Simulation summary

Sc2MnSiN4 in P-6m2 by PW91 => calculated band gap 0.0 eV
MgFeO2 in R-3m, +3% uniaxial strain along [1-100] by r2SCAN => density of states within about 0.2 eV of the Fermi level 0.422 states/eV per atom, mean Fermi velocity 1.991 10⁵ m/s, spin polarisation near the Fermi level -100 %, largest spin moment on one atom 3.644 μB
cubic perovskite calcium titanate, P = 2.5 GPa by GW (G0W0 from PBEsol) => calculated band gap 3.7 eV; vs expt.: CaTiO3 (orthorhombic perovskite, Pnma) at ambient pressure: band gap 3.46 eV
LuBiAl2O6 in R3, -2.4% (0001) biaxial strain by PBE => lattice constant a 5.213 Å, lattice constant c 13.40 Å, density 8.433 g/cm³, mean distance to the nearest neighbour 1.959 Å, shortest distance from Al to its first shell of neighbours 1.864 Å, longest distance from Al to its first shell of neighbours 1.955 Å
barium iodide in P-3m1 by HSE06@PBE => calculated smallest direct gap 4.794 eV
LaScO3 in P3m1, on the lattice of LaYO3 by HSE06 => calculated smallest direct gap 5.053 eV; vs expt.: unstrained LaScO3 (Pnma): band gap 6.0 eV (onset of optical conductivity)
Pt2Ge in P63/mmc, at 6 GPa by PBEsol => density of states within about 0.2 eV of the Fermi level 0.671 states/eV per atom
Ir3VO6 in R3 by r2SCAN => largest spin moment on one atom 1.823 μB
zirconium nitride in P63/mmc, -1% [0001] uniaxial strain by LDA => density of states within about 0.2 eV of the Fermi level 0.250 states/eV per atom
Fe3Co4PtNi4 in Pmm2 by EAM (force field) => volume 11 Å³/atom
HfSiC2 in P63mc by PET-OMAD-S (machine-learned potential) => elastic constant C44 28.71 GPa, Poisson's ratio (Hill average) 0.347, longitudinal speed of sound in a polycrystal 5.722 km/s, transverse speed of sound in a polycrystal 2.769 km/s, elastic Debye temperature 393.5 K
Al2GaP2As in P3m1 by WC => energy of formation -0.5 eV/atom